Computed values

Crystal	Space group	Method	Remark	Result	experiment
matlockite-type BaBrF	P4/nmm, no. 129	HSE06	-	calculated minimum direct band gap 6.07 eV; ρ_calc 5.09 g/cm³; formation energy with respect to competing phases -47 meV/atom	band gap = 8.3 eV (excitation spectrum threshold), density = 4.96 g/cm³ (tetragonal)
orthorhombic potassium zinc selenide (K2Zn3Se4)	Ibam, no. 72	HSE06	-	calculated minimum direct band gap 3.01 eV; calculated E_gap with SO coupling 2.83 eV; ρ_calc 4.12 g/cm³; formation energy with respect to competing phases 0 meV/atom	K2Zn3Se4 (P2/c): band gap = 3.0 eV (powder, diffuse reflectance), band gap = 2.97 eV (powder, diffuse reflectance)
Cd2GeTe4	I-4	HSE06+D3	-	calculated minimum direct band gap 1.34 eV; calculated E_gap with SO coupling 1.05 eV; ρ_calc 6.15 g/cm³; formation energy with respect to competing phases 7 meV/atom	-
monoclinic Sb2AsSe2	C2/m, no. 12	HSE06	-	calculated minimum direct band gap 0.56 eV	-
triclinic strontium niobium oxide (Sr22Nb10O47)	P1, no. 1	r2SCANh	-	calculated minimum direct band gap 4.09 eV; calculated E_gap with SO coupling 4.00 eV; ρ_calc 4.93 g/cm³; formation energy with respect to competing phases 60 meV/atom	-
tetragonal lithium cadmium iodide (Li2CdI4)	I-42m, no. 121	HSE06	-	calculated minimum direct band gap 3.95 eV; calculated E_gap with SO coupling 3.60 eV	-
Ba2HoNbO6	Fm-3m	r2SCAN0	4f levels left out	calculated minimum direct band gap 5.67 eV	-
monoclinic strontium scandium tantalum oxide (Sr2ScTaO6)	P2_1/c, no. 14	r2SCAN	-	calculated minimum direct band gap 4.05 eV	-
orthorhombic ScSbS3	Pnma, no. 62	HSE06+D3	-	calculated minimum direct band gap 2.11 eV; ρ_calc 4.02 g/cm³; formation energy with respect to competing phases -1 meV/atom	-
B2 TlCl	-	PBE0	-	calculated minimum direct band gap 3.58 eV; calculated E_gap with SO coupling 3.24 eV; ρ_calc 6.84 g/cm³; formation energy with respect to competing phases 35 meV/atom	smallest direct gap = 3.42 eV, band gap = 3.25 eV (CsCl structure, 4.2 K, indirect, X6+ to R6-), density = 7 g/cm³ (cubic, 293 K)
tetragonal CuHg2BS4	I-4, no. 82	r2SCAN	-	calculated minimum direct band gap 0.40 eV	-
tetragonal barium hafnium nitride (BaHfN2)	P4/nmm, no. 129	HSE06	-	calculated minimum direct band gap 2.32 eV	smallest direct gap = 2.18 eV (298 K, diffuse reflectance)